* monoclinic YBi2Cu3O6 [C2/m]: r2SCAN-L computed VBM–CBM gap 1.75 eV
* rhombohedral Y2ScGaO6 [R-3]: DFT-PBEsol median energy of optical excitations 8.263 eV
* orthorhombic ordered Mg0.25Zn0.75S0.5Se0.5 [Pmm2]: DFT-PBEsol Debye temperature from elastic wave velocities 295.9 K
* tetragonal ordered Mg0.5Cd0.5Se [P-4m2], lattice fixed to that of MgCdS2: hybrid DFT (HSE06) C33 89.33 GPa, C44 17.38 GPa, Poisson's ratio νH in the Hill approximation 0.445, longitudinal sound speed in the polycrystalline material 4.442 km s⁻¹, aggregate shear-wave velocity VS 1.404 km s⁻¹, Debye temperature from elastic wave velocities 165.0 K
* orthorhombic ScSeF [Pmmn]: HSE06+D3 (remark: doubtful) hole eff. mass (directional harmonic avg.) 0.459 m0
* Co2B3 [P63/mmc]: MACE-MPA-0 (machine-learned potential) (remark: doubtful: it relaxed to a cell whose proportions differ from the given one's by over 8%) modulus of rigidity (Hill average) 80.94 GPa, Young's modulus (Voigt–Reuss–Hill average) 219.3 GPa, C11 281.1 GPa, C12 219.9 GPa, C13 201.5 GPa, C33 522.0 GPa
* tetragonal Sc2Pd2Pb [P4/mbm], (110)-plane biaxial strain: -1.5%: r2SCAN-L computed VBM–CBM gap 0.00 eV
* MnCuPt6 [I4/mmm]: DFT-PBEsol density ρ 18.65 g cm⁻³, mean distance to the closest neighbouring atom 2.723 Å, length of lattice vector a 5.475 Å, c 7.659 Å, average nearest-neighbor distance at the 12-coordinate Cu site 2.728 Å
* monoclinic Cd5Pb3S7Te [Cm]: GW (G0W0@r2SCAN) absorption edge at α = 10 μm⁻¹ 3.178 eV, 589 nm reflectivity 21.05 %, n at 589 nm 2.695, extinction coefficient at 589 nm 0.000, n at 193 nm 1.952, extinction coefficient at 193 nm 1.958
* Ge2STe [R3m], -0.75% biaxial strain in the (0001) plane: DFT-PBEsol (remark: without LO-TO splitting) highest-frequency Γ mode without LO–TO splitting 212 1/cm
* orthorhombic ordered Hf0.25Zr0.75Co [Pmmm]: BEEF-vdW N(E) within ~0.2 eV of EF 0.984 states/eV per atom, spin polarisation near the Fermi level 5.80 %, highest spin moment of any atom 0.955 Bohr magnetons
* trigonal PdNi2InSb [P3m1]: HISS+SOC computed VBM–CBM gap 0.00 eV
* Au2CdZn [I4/mmm]: vdW-DF3-opt2 (remark: doubtful: it includes the strain energy of another functional's geometry) E − E(P4/mmm) 47.82 meV atom⁻¹
* cubic Pt7In [Fm-3m]: PET-OMat-S (machine-learned potential) modulus of rigidity (Hill average) 43.64 GPa, Young's modulus (Voigt–Reuss–Hill average) 122.5 GPa, C11 243.9 GPa, C12 194.0 GPa, C44 63.45 GPa, Poisson's ratio νH in the Hill approximation 0.403
* monoclinic PbTi4O9 [C2]: hybrid DFT (HSE06) computed VBM–CBM gap 4.32 eV
* rhombohedral Fe3N2 [R-3c]: SevenNet-0 (machine-learned potential) formation energy -0.04 eV/atom
* FeGe2 [P4/mmm], spins alternating (100) planes: MS0 N(E) within ~0.4 eV of EF 0.356 states/eV per atom, highest spin moment of any atom 1.057 Bohr magnetons, ΔE relative to the FM-initialized calculation 11.74 meV per Fe atom [measured: FeGe2 (I4/mcm): ordered moment 1 μB (for Fe, 4.2 K, approximate)]
* triclinic FeNiPt2 [P-1]: HSEsol computed VBM–CBM gap 0.00 eV
* CdZn2HgSe3Te [Cm], Cm order with 67% unlike pairs: hybrid DFT (HSE06) cell volume per atom 27.5 Å^3/atom
* trigonal SnWS2Se2 [P-3m1]: DFT (LDA) (remark: doubtful: it includes the strain energy of another functional's geometry) formation energy -0.37 eV/atom
* trigonal ScAl3S4F4 [P3m1]: GAM (remark: doubtful: it includes the strain energy of another functional's geometry) formation energy -1.81 eV/atom
* PbHg4Se2Te3 [C2/m]: SevenNet-0 (machine-learned potential) cell volume per atom 29.2 Å^3/atom
* trigonal CdZn5Se4Te2 [P31m]: SevenNet-l3i5 (machine-learned potential) cell volume per atom 26.6 Å^3/atom
* triclinic C10H6S2 [P-1], lattice fixed to that of C10H6Se2: HSE06+D3 computed lowest direct bandgap 3.429 eV
* monoclinic SbGa3P2As2 [Cm]: DFT-PBEsol formation energy -0.10 eV/atom
* AlBiO3 [C2/m], -2% biaxial strain in the (001) plane: HSE06+BSE median energy of optical excitations 6.404 eV
* cubic Mn2CoSi [F-43m]: PBEsol+DMFT largest long-lived d-shell local moment in the paramagnetic state 3.058 Bohr magnetons, instantaneous d-shell moment (maximum over sites) 3.324 Bohr magnetons
* monoclinic ordered Ba0.5Sr0.5Ga2 [P2/m]: DFT (r2SCAN) density ρ 5.102 g cm⁻³, mean distance to the closest neighbouring atom 2.843 Å, length of lattice vector a 4.975 Å, b lattice parameter 4.358 Å, c 7.563 Å, ∠(a, c) of the conventional cell 90.00 degrees
* huanzalaite (magnesium tungstate): hybrid DFT (HSE06) length of lattice vector a 4.690 Å, b lattice parameter 5.684 Å, c 4.928 Å, density ρ 6.882 g cm⁻³, mean distance to the closest neighbouring atom 1.872 Å, ∠(a, c) of the conventional cell 90.69 degrees [measured: a = 4.689, b = 5.675, c = 4.928 Å (wolframite, powder x-ray diffraction, on the paper's own axes), density 6.89 g/cm³]
* orthorhombic Al3BAs3Sb [Amm2], ε_[001] = -2%, uniaxial: hybrid DFT (HSE06) maximum distance from Sb to its first-shell neighbors 2.639 Å, average lateral strain 0.627 %
* rhombohedral ZnAs2Te [R3m], (0001)-plane biaxial strain: +1%: rev-vdW-DF2 hole eff. mass (directional harmonic avg.) 0.247 m0, strain energy per atom 1.494 meV atom⁻¹, mean in-plane stress σ∥ (positive = tensile) 0.990 GPa
* monoclinic Ba2SrMgTe4 [P2/m]: PET-OMat-S (machine-learned potential) (remark: without LO-TO splitting) highest-frequency Γ mode without LO–TO splitting 161 1/cm